Calculated properties

vdW-DF-cx gives a two-dimensional (2D) nanosheet of alpha-SnO [P4/nmm, tetragonal] (2-layer) a calculated energy gap of 1.01 eV. In the lab, SnO (P4/nmm) shows an optical gap of 4.2 eV (nanostructure, 1 layer, electron energy-loss onset). r²SCAN gives monoclinic ordered Mg0.8Zn0.2O(100) [C2/m, monoclinic] (film 12.9 angstroms in thickness) an ionization energy of 4.43 eV. PW91 predicts that hexagonal MoPb2(0001) [P6222, hexagonal] (film 10.1 angstroms in thickness) has a WF of 3.47 eV. GGA-PBEsol predicts that trigonal InGaAlSb3 [P3m1, trigonal] has a V/N of 30.8 A^3/atom.